Computed values

According to HSE06, the (10-10) face of GaZn$_2$Au$_2$Sc (space group #164) (11.6 Å slab) has a work function of 4.46 eV. At the r2SCAN+SOC level, a neutral Pd-site vacancy ($\mathrm{V_{Pd}}$) (site 2 of 4) in CuPd$_8$Y$_3$ (space group #8) (36-atom cell, chemical potentials of the pure elements) (remark: doubtful: it includes the strain energy of another functional's geometry) shows a defect formation energy of 1.64 eV. Measurements on PdTi2 (I4/mmm) find a volume of 16.00 Å³/atom (diffraction). At the MACE-MPA-0 (machine-learned potential) level, C11b PdTi$_2$ shows a volume of 16.0 Å³/atom. According to HSE06+D3(BJ), an ultrathin sheet of SnVSe$_4$ (space group #12) (1-layer) (remark: doubtful: this k-mesh is coarse for a metal) has a work function of 6.07 eV. According to HSE06, gamma-titanium aluminide (space group #123) has a density of states within about 0.4 eV of the Fermi level of 0.587 states/eV per atom. At the BEEF-vdW level, a neutral Au-site vacancy ($\mathrm{V_{Au}}$) (next to 2 Ag and 6 In) in In$_2$AgAu$_2$ (space group #59) (30-atom supercell) shows a density of states within about 0.4 eV of the Fermi level of 0.347 states/eV per atom. At the HSE06 level, Ca9Te2SeC9 (space group P-62m) (remark: doubtful: it includes the strain energy of another functional's geometry) shows an energy of mixing from Ca3SeC3 and Ca3TeC3 in the P-6m2 structure of 2.586 meV/atom. At the WC level, the (110) face of Al$_2$CoRh (space group #225) (8.2 Å slab) shows a density of states within about 0.2 eV of the Fermi level of 0.574 states/eV per atom. At the HSE06 level, S incorporated on the Br sublattice ($\mathrm{S_{Br}}$) (next to 2 Tl) in Tl$_3$Cs$_2$Br$_5$ (space group #12) (on 1 of 15 sublattice sites) shows a lattice constant a of 17.21 Å, a lattice constant b of 4.911 Å, a lattice constant c of 12.36 Å, a mean distance from the doped site to its 2 nearest neighbours of 2.745 Å and a change in volume per atom of -1.626 %. According to LAK, B1 iron(II) oxide has a net moment of 2.00 μB/atom. At the r2SCAN level, Ru$_2$CoTi$_3$Si$_3$ (space group #38) shows an energy of formation of -0.84 eV/atom. According to HSE06, Zn$_5$Hg$_2$S$_6$Se (space group #8) has an energy of formation of -0.75 eV/atom.